Simulation summary

Task: estimate the HSE06 result for arsenopyrite-type rhodium diphosphide (P2_1/c).
Answer: computed lowest direct bandgap 1.16 eV and computed E_g^SOC 0.86 eV
Experiment gives it an optical gap of 1.0 eV (300 K, direct, approximate).

Task: estimate the r2SCAN result for silicon dioxide (I-42d).
Answer: volume per atom 14.8 A^3/atom
As measured, SiO2 (P3221) has a volume of 13.03 Å³/atom (diffraction).

Task: estimate the r2SCAN result for LiHo3S4 (Pm-3m) (remark: 4f moments left out).
Answer: magnetic moment 0.00 μB per atom

Q: What does r2SCAN+rVV10 give for Si2CO2 (I4_1/amd)?
A: The magnetic moment is 0.00 μB per atom.

Task: estimate the r2SCAN+U result for paramontroseite vanadium dioxide.
Answer: K_0 146 GPa
Experimentally, VO2 (monoclinic M1, P21/c) has a bulk modulus of 194 GPa (single crystal, 300 K, single-crystal XRD equation of state).

Q: What does RPBE give for Mg2VO4 (Cm) (compare: mixture)?
A: The DFT-RPBE band gap energy E_g is 0.00 eV.

Q: What does r2SCAN+rVV10 give for ZnP (P4_2/mnm) (no spin)?
A: The volume per atom is 18.6 A^3/atom.

Task: estimate the r2SCAN+rVV10 result for Sn2(PO4)F (P21/c) (no spin).
Answer: formation energy from the elements -2.07 eV atom⁻¹

Q: What does HSE06+D3 give for ScSn2SbS6 (P1)?
A: The formation energy from the elements is -0.89 eV atom⁻¹.

Task: estimate the r2SCAN+rVV10 result for MnVSe3F (P3m1).
Answer: volume per atom 19.0 A^3/atom

Q: What does r2SCAN+U give for Cu5I2O12 (C2/m)?
A: The shear modulus G is 32 GPa and the modulus of elasticity is 79 GPa.

Task: estimate the r2SCAN+rVV10 result for HfSiF8 (P2_1).
Answer: volume per atom 13.4 A^3/atom